At the r²SCAN+U level, Zn2FeCr3O8 (R-3m) shows an average volume per atom of 10.4 Å3/atom.

According to hybrid DFT (HSE06), Cs2BaCl4 (No. 122) has a calculated direct band gap of 6.47 eV.

At the DFT (r2SCAN) level, HgV2O6 (No. 5) shows an average volume per atom of 22.4 Å3/atom. As measured, HgV2O6 (Pbca) has a volume of 11.69 Å³/atom (293 K, diffraction).

According to r²SCAN+rVV10, Rb5NaSe3 (No. 38) has a theoretical density of 3.64 g/cm³, a signed distance to the hull of all other phases (positive above) of 25 meV/atom and an atomization energy per atom of 2.74 eV per atom.